HSE06 hybrid DFT gives Mg3Sc6Hf2Ti (space group Cmmm, no. 65) a computed band gap of 0.00 eV.

HSE12 gives cubic perovskite strontium ferrate(IV) (space group Pm-3m, no. 221) a computed band gap of 0.00 eV. Experimentally, SrFeO3 (Pm-3m) has a band gap of 0.0 eV (film, ellipsometry).